At the HSE06 with spin-orbit coupling where it matters, over all directions level, GaAlSb2 (R3m) (carriers: electrons) shows a mean electron mass of 0.08 m_e.

According to r²SCAN+rVV10, ZnIn2SnSb4 (I-42m) has an elongation of the equilibrium shape of 1.09, a flatness of the equilibrium shape of 1, a share of the equilibrium shape on its main form of face of 47 %, a mean surface energy of the equilibrium shape of 0.62 J/m², a formation energy of a 5 nm particle of 0.024 eV per atom and a sphericity of the equilibrium shape of 0.95.

At the r²SCANh level, BaLa7Ti8Sb8O48 (C2) (remark: the magnetic order is undecided) shows a net moment of 0.01 μB/atom.

When BiTaO4 (P-1) is measured, the band gap is 3.06 eV (powder, UV-vis diffuse reflectance). According to hybrid DFT (HSE06), BiTaO4 (bismuth tantalate) (P-1) has a calculated band gap of 4.17 eV.